monoclinic barium carbonate; r2SCAN meta-GGA; cell volume per atom 15.7 Å³/atom [measured: BaCO3 (Pnma): volume 15.23 Å³/atom (diffraction)]
Ag6GeO4(SeO4) (I4_1/amd, #141); r2SCAN meta-GGA; cell volume per atom 14.4 Å³/atom
Li3Cu2O4 (C2/m); r2SCAN meta-GGA; cell volume per atom 9.7 Å³/atom [measured: volume 9.74 Å³/atom (diffraction)]
face-centered cubic actinium; r2SCAN meta-GGA; cell volume per atom 46.2 Å³/atom
KSrPuF6 (P-31c, #163); r2SCAN meta-GGA; cell volume per atom 19.6 Å³/atom
Ca6ZrSe8 (Fm-3m, #225); r2SCAN+rVV10; cell volume per atom 26.8 Å³/atom
SrBiO2Cl (Cmcm); r2SCAN meta-GGA; cell volume per atom 20.1 Å³/atom
elpasolite Cs2NaScF6 (Fm-3m, #225); r2SCAN meta-GGA; cell volume per atom 17.2 Å³/atom
SrYCuSe2S (Cmcm, #63); r2SCAN meta-GGA; cell volume per atom 23.3 Å³/atom
PaAs (Fm-3m, #225); r2SCAN meta-GGA; cell volume per atom 24.2 Å³/atom
SmCrO4 (I4122); r2SCAN+U; cell volume per atom 13.9 Å³/atom [measured: SmCrO4 (I41/amd): volume 13.88 Å³/atom (diffraction)]
CuGaGeTe4 (I-4); r2SCAN+rVV10; cell volume per atom 28.9 Å³/atom
MnSbSe4 (C2/m, #12); r2SCAN+rVV10; cell volume per atom 23.9 Å³/atom
MgGaON (Pca2_1, #29); r2SCAN meta-GGA; cell volume per atom 11.7 Å³/atom
Sr4GaTaO8 (Cmmm, #65); r2SCAN meta-GGA; cell volume per atom 13.9 Å³/atom
gamma-barium pentafluoroaluminate; r2SCAN meta-GGA; cell volume per atom 13.4 Å³/atom [measured: volume 13.47 Å³/atom (diffraction)]
ordered CuIn0.5Ga0.5Te2 (I-42m, #121); r2SCAN+rVV10; cell volume per atom 28.3 Å³/atom
Ba2ZnReO6 (Fm-3m, #225); r2SCAN meta-GGA; cell volume per atom 13.3 Å³/atom
Ba5PN5 (C2/m, #12); r2SCAN meta-GGA; cell volume per atom 24.0 Å³/atom
Gd2O2Te (gadolinium oxytelluride) (I4/mmm, #139); r2SCAN meta-GGA; cell volume per atom 19.8 Å³/atom [measured: volume 19.67 Å³/atom (diffraction)]
PrBr3 (praseodymium bromide) (P6_3/m, #176); r2SCAN+rVV10; cell volume per atom 30.3 Å³/atom [measured: volume 29.59 Å³/atom (diffraction)]
Ag2Se (Pnma); r2SCAN meta-GGA; cell volume per atom 20.4 Å³/atom [measured: Ag2Se (P212121): volume 19.80 Å³/atom (diffraction)]
ordered HgSn0.5Si0.5P2 (I-4, #82); r2SCAN meta-GGA; cell volume per atom 23.2 Å³/atom
Ag3F4 (P63/m); r2SCAN meta-GGA; cell volume per atom 15.3 Å³/atom
Mn2Mo3O8 (P6_3mc, #186); r2SCAN+U; cell volume per atom 11.5 Å³/atom [measured: volume 11.48 Å³/atom (293 K, diffraction)]
Sc4As3S (Cmmm, #65); r2SCAN meta-GGA; cell volume per atom 19.8 Å³/atom
Ag2SnTeS2 (Cmc2_1, #36); r2SCAN+rVV10; cell volume per atom 26.7 Å³/atom
Ba2LuSbO6 (Fm-3m, #225); r2SCAN meta-GGA; cell volume per atom 14.6 Å³/atom
CuMg2O3 (C2/m, #12); r2SCAN meta-GGA; cell volume per atom 9.4 Å³/atom
hexagonal vanadium diboride; r2SCAN meta-GGA; cell volume per atom 7.8 Å³/atom [measured: volume 7.93 Å³/atom (295 K, diffraction)]
K3NaP2O6F2 (P-3m1); r2SCAN meta-GGA; cell volume per atom 14.9 Å³/atom [measured: volume 15.14 Å³/atom (diffraction)]
UIBr3 (C2/m, #12); r2SCAN+rVV10; cell volume per atom 36.7 Å³/atom